First-principles data

InAl5Sb6 in C222 (+3.6% uniaxial strain along [100]) was studied in GGA-PBE, where its calculated E$_{g}$^dir equals 1.033 eV.

monoclinic ordered Si$_{0.5}$Ge$_{2.5}$P$_{4}$ in Pm (under 4 GPa pressure) was studied in PBE0, where its calculated E$_{g}$^dir equals 1.122 eV.

Within PBE0, tetragonal In1 N4 Sc2 Y1 in I$\bar{4}$m2 is found to have a calculated E$_{g}$^dir of 2.523 eV.

cubic Cs1 Na1 Se1 in F$\bar{4}$3m was studied in HSE06@PBE, where its calculated E$_{g}$^dir equals 2.728 eV.

Within PBE0, trigonal Al1 As3 Ga2 in P3m1 ((0001) in-plane biaxial strain of +1.5%) is found to have a calculated E$_{g}$^dir of 1.830 eV.

orthorhombic Hf1 Li2 Pb1 Se4 in Pmm2 (under 2 GPa pressure) was studied in HSE06@PBE, where its calculated E$_{g}$^dir equals 1.162 eV.

CdHgBr4 in P-4m2 was studied in HSE, where its calculated E$_{g}$^dir equals 2.646 eV.

Within HSE06@PBE, Zn2SSe in P3m1 (-0.75% biaxial strain in the (0001) plane) is found to have a calculated E$_{g}$^dir of 2.775 eV.

hexagonal ordered Mg$_{0.5}$Hg$_{0.5}$Se in P6$_{3}$mc was studied in HSE06@PBE, where its calculated E$_{g}$^dir equals 0.980 eV.

Within B3LYP, hexagonal O2 Ti1 in P6$_{2}$22 ((10$\bar{1}$0) in-plane biaxial strain of -1%) is found to have a calculated E$_{g}$^dir of 5.254 eV. As measured, unstrained O2 Ti1 (anatase, I41/amd) has a smallest direct gap of 3.98 eV (experiment quoted from earlier work).

Within rVV10, monoclinic ordered ZnS$_{0.75}$Se$_{0.25}$ in Pm is found to have a calculated E$_{g}$^dir of 1.642 eV.

tetragonal GeO$_{2}$ (+1.6% [100] uniaxial strain) was studied in HSE06@PBE, where its calculated E$_{g}$^dir equals 2.934 eV. Measurements on unstrained GeO2 (rutile, P42/mnm) find a band gap of 4.68 eV (10 K, optical absorption).

Within GW (G₀W₀@PBEsol), monoclinic Pt1 S4 Zr1 in P2/m ((100) in-plane biaxial strain of -2%) is found to have a calculated E$_{g}$^dir of 1.288 eV.

Within HSE06@PBE, monoclinic ordered MoSe$_{1.25}$S$_{0.75}$ in Cm (+0.5% [010] uniaxial strain) is found to have a calculated E$_{g}$^dir of 1.878 eV.

orthorhombic Ge1 O8 Zr3 in Cmmm was studied in HSE06@PBE, where its calculated E$_{g}$^dir equals 4.047 eV.

1T-HfSe$_{2}$ in P$\bar{3}$m1 was studied in GW (G₀W₀@PBE), where its calculated E$_{g}$^dir equals 2.378 eV. As measured, HfSe2 (P-3m1) has a smallest direct gap of 2.02 eV (1T, reflectivity).